Simulation summary

Task: estimate the BLYP result for Sr2HfZrO6 [P4/mmm, no. 123] (at 5 GPa) (remark: doubtful).
Answer: hole mass (harmonic mean over directions) 1.302 m_e

Q: What does AM05 give for MgCdSn2O6 [R3, no. 146]?
A: The hole mass (harmonic mean over directions) is 2.315 m_e.

Task: estimate the DFT-PBEsol result for Zn2GeSiN4 [P2_1, no. 4] (+2.25% shear strain between [001] and [010]).
Answer: hole mass (harmonic mean over directions) 0.758 m_e, energy relative to the unstrained cell 1.685 meV/atom and shear stress 2.221 GPa

Task: estimate the BLYP result for Ba3HfF10 [Pmmm, no. 47] (remark: doubtful).
Answer: hole mass (harmonic mean over directions) 2.529 m_e

Q: What does DFT (r2SCAN) give for ZrSiO4 [F-43m] (remark: doubtful)?
A: The hole mass (harmonic mean over directions) is 2.111 m_e.

Q: What does DFT (LDA) give for HfGeTi2O8 [Pmm2, no. 25] (+2.25% shear strain between [010] and [001])?
A: The hole mass (harmonic mean over directions) is 2.259 m_e.

Task: estimate the MS2 result for sulfohalite (Na6S2O8FCl) (remark: doubtful).
Answer: hole mass (harmonic mean over directions) 5.545 m_e

Task: estimate the DFT (LDA) result for Mg2Zn3O5 [Cm] (remark: doubtful).
Answer: hole mass (harmonic mean over directions) 0.741 m_e

Task: estimate the DFT-PBE result for rubidium trisulfide (Rb2S3) [Cmc2_1, no. 36].
Answer: hole mass (harmonic mean over directions) 2.691 m_e

Task: estimate the DFT (LDA) result for Lu2GaScO6 [P-6m2, no. 187] (+3% shear strain between [11-20] and [1-100]).
Answer: hole mass (harmonic mean over directions) 1.414 m_e, energy relative to the unstrained cell 2.351 meV/atom and shear stress 2.064 GPa

Task: estimate the DFT-PBE result for BaAl2TiO6 [P2_1/m, no. 11].
Answer: hole mass (harmonic mean over directions) 1.443 m_e

Q: What does rev-vdW-DF2 give for tin(IV) bromide (SnBr4) [P2_1/c, no. 14] (+2.25% shear strain between [010] and [001]) (remark: doubtful)?
A: The hole mass (harmonic mean over directions) is 1.225 m_e.

Q: What does DFT-PBEsol give for ordered Zr0.75Hf0.25O2 [P-4m2, no. 115] (+2% biaxial strain in the (001) plane) (remark: doubtful)?
A: The hole mass (harmonic mean over directions) is 1.367 m_e.

Task: estimate the non-SCC DFTB+LJ (tight binding) result for 3R-molybdenum disulfide [R3m, no. 160] (-0.5% biaxial strain in the (0001) plane).
Answer: hole mass (harmonic mean over directions) 0.678 m_e
As measured, unstrained MoS2 (2H, P63/mmc) has a hole mass of 0.8 m_e (in the basal plane, 20 K, ARPES).

Task: estimate the DFT-PBEsol result for GeCO4 [F-43m, no. 216] (remark: doubtful).
Answer: hole mass (harmonic mean over directions) 1.875 m_e

Task: estimate the mBJ result for β-tin nitride (remark: doubtful).
Answer: hole mass (harmonic mean over directions) 2.601 m_e

Task: estimate the DFT-PBE result for CaSrTi2O6 [P4mm, no. 99] (+3% biaxial strain in the (001) plane, other dimensions held) (remark: doubtful).
Answer: hole mass (harmonic mean over directions) 1.536 m_e

Task: estimate the RPBE result for InAl5P6 [P3m1, no. 156].
Answer: hole mass (harmonic mean over directions) 0.395 m_e

Task: estimate the revPBE result for ordered In0.5Ga0.5N [P3m1, no. 156] (+1% uniaxial strain along [0001]) (remark: doubtful: the gap is so narrow that the bands may be inverted).
Answer: hole mass (harmonic mean over directions) 0.155 m_e

Q: What does DFT-PBEsol give for zuktamrurite (iron diphosphide) (remark: doubtful)?
A: The hole mass (harmonic mean over directions) is 3.295 m_e.

Q: What does AM05 give for BaSr2Ti3O9 [P-3m1, no. 164]?
A: The hole mass (harmonic mean over directions) is 1.109 m_e.

Task: estimate the DFT (LDA) result for tin(II) bromide (SnBr2) [Pnma, no. 62] (remark: doubtful).
Answer: hole mass (harmonic mean over directions) 1.799 m_e

Q: What does DFT-PBE give for Sc3AlO6 [Cm, no. 8] (-1.6% uniaxial strain along [010])?
A: The hole mass (harmonic mean over directions) is 2.381 m_e, the energy relative to the unstrained cell is 2.672 meV/atom and the uniaxial stress, positive in tension is -4.427 GPa.

Q: What does rev-vdW-DF2 give for Sn2OH2 [C2/m, no. 12] (-1.5% biaxial strain in the (010) plane) (remark: doubtful: the gap is so narrow that the bands may be inverted)?
A: The hole mass (harmonic mean over directions) is 0.298 m_e.